DFT results

Formula & Symmetry & Case & Method & Average volume per atom [A^3/atom] & experiment \\
\hline
Mg3HgS2SeTe & Cm & - & r2SCAN meta-GGA & 26.9 & - \\
MoIrSi & Imma & - & r2SCAN meta-GGA & 14.1 & - \\
ordered Mg0.5Hg0.5S & Pmc21 & - & r2SCAN meta-GGA & 24.3 & - \\
ReB2-type RuB2 & - & +2% uniaxial deformation along [0001] & DFT-LDA & 8.7 & unstrained RuB2 (Pmmn): volume 8.97 Å³/atom (diffraction) \\
RhNiCuIn & F-43m & - & HSE06 hybrid DFT & 13.9 & - \\
Pb3MgPtTe5 & R3m & - & r2SCAN meta-GGA & 29.9 & - \\
Sr2AlNbO6 & Fm-3m & - & r2SCAN meta-GGA & 11.8 & - \\
CsNa2Bi & Pmmn & -1% uniaxial deformation along [010] & r2SCAN meta-GGA & 41.2 & - \\
RbSnH2 & C2 & - & DFT-LDA & 25.6 & - \\
LiRhAl2 & Fm-3m & - & PET-OMat-S (machine-learned potential) & 13.7 & volume 13.35 Å³/atom (diffraction) \\
Pb3GeS4 & R-3m & - & BEEF-vdW & 26.0 & - \\
ordered Mg0.8Cd0.2Te & R3m & - & r2SCAN meta-GGA & 34.1 & - \\
BaSrIn & F-43m & - & AM05 & 45.8 & - \\
Al2SbBi & P-4m2 & - & DFT-LDA & 29.6 & - \\
NbInSn & Cmcm & - & HSE06 hybrid DFT & 20.6 & - \\
rutile GeO2 & - & -1.5% isotropic strain within the (110) plane & optB88-vdW & 9.7 & unstrained GeO2 (P42/mnm): volume 9.26 Å³/atom (diffraction) \\